DFT results

Crystal & Symmetry & Case & observed & Functional & Result \\
\hline
Mo$_4$ZrHfO$_{16}$ & C2/m, No. 12 & - & - & MGGAC & calculated smallest direct gap 3.438 eV \\
SnCd$_3$Si$_2$O$_8$ & C2/m, No. 12 & in the Mg$_3$SnSi$_2$O$_8$ lattice & - & SCAN & calculated smallest direct gap 2.078 eV \\
Na$_5$PO$_4$Te & P4/nmm, No. 129 & - & - & HSEsol+SOC & calculated smallest direct gap 3.472 eV; harmonic mean of the directional hole effective masses 1.260 m_e \\
LaFI$_2$ & P6$_3$/mmc, No. 194 & - & - & HSE06+D3 & calculated smallest direct gap 3.758 eV \\
cubic SrTiO3 & Pm-3m & +1.2% biaxial strain in the (111) plane & unstrained SrTiO3 (perovskite, Pm-3m): smallest direct gap 3.75 eV (ellipsometry) & evGW@r2SCAN & calculated smallest direct gap 4.483 eV \\
BAs (boron arsenide) & P4$_2$/mnm, No. 136 & in the BP lattice & unstrained BAs (F-43m): smallest direct gap 4.12 eV (298 K, ellipsometry) & rMGGAC & calculated smallest direct gap 1.552 eV \\
CaGa2Se2Te2 & Cccm & +3.6% biaxial strain in the (001) plane & - & TASK & calculated smallest direct gap 1.870 eV \\
BaB2O4 & R3c & -1% uniaxial strain along [0001] & - & GGA-PBEsol & calculated smallest direct gap 4.971 eV \\
BiAgSrBa & F-43m, No. 216 & ε$_{biax}$ = +1% in the (111) plane & - & HSE & calculated smallest direct gap 0.579 eV; strain energy 1.054 meV/atom; ⟨σ$_∥$⟩ (tension positive) 0.540 GPa \\
C2H12B2N2 & P21/c & at 6 GPa & - & TASK & calculated smallest direct gap 8.215 eV \\
GeC (germanium carbide) & R3m, No. 160 & in the SiC lattice & - & HSE & calculated smallest direct gap 4.725 eV \\
cubic perovskite lanthanum aluminate & - & - & LaAlO3 (perovskite, R-3c): band gap 5.6 eV & r2SCANh & calculated smallest direct gap 4.924 eV; median photon energy of the optical transitions 10.44 eV \\
GaYN$_2$ & P-3m1, No. 164 & - & - & DFT-LDA & calculated smallest direct gap 0.572 eV \\
BaSiO3 & P212121 & - & - & HSE & calculated smallest direct gap 6.423 eV \\
double perovskite NbLa$_2$LiO$_6$ & - & +0.5% uniaxial strain parallel to [001] & - & r²SCAN & calculated smallest direct gap 4.050 eV \\
C7H10O5 & P21 & at 2 GPa & - & mTASK & calculated smallest direct gap 6.201 eV \\